Within HSEsol, GaP (gallium phosphide) is found to have a second-order elastic constant C33 of 148 GPa, a second-order elastic constant C44 of 74.0 GPa and a second-order elastic constant C66 of 74.0 GPa. Experimentally, GaP (F-43m) has a C44 of 70.33 GPa (single crystal, 300 K).

layered perovskite strontium pyroniobate in #36 was studied in LDA (remark: of the electrons alone, at long wavelengths), where its refractive index n equals 2.21 and its birefringence equals 0.133. Measurements on Sr2Nb2O7 (Cmc21) find a refractive index of 2.16 (at 589 nm, middle principal value).

zabuyelite (lithium carbonate) was studied in PBEsol, where its a equals 8.325 Å, its cell parameter along the b axis equals 4.983 Å, its unit-cell edge length c equals 6.170 Å and its lattice parameter β equals 114.12 degrees. In the lab, it shows a = 8.361, b = 4.977, c = 6.196 Å (298 K, neutron powder diffraction, on the paper's own axes).

Within optB88-vdW, paraelectric antimony sulfoiodide in #62 is found to have a bulk modulus of 20 GPa.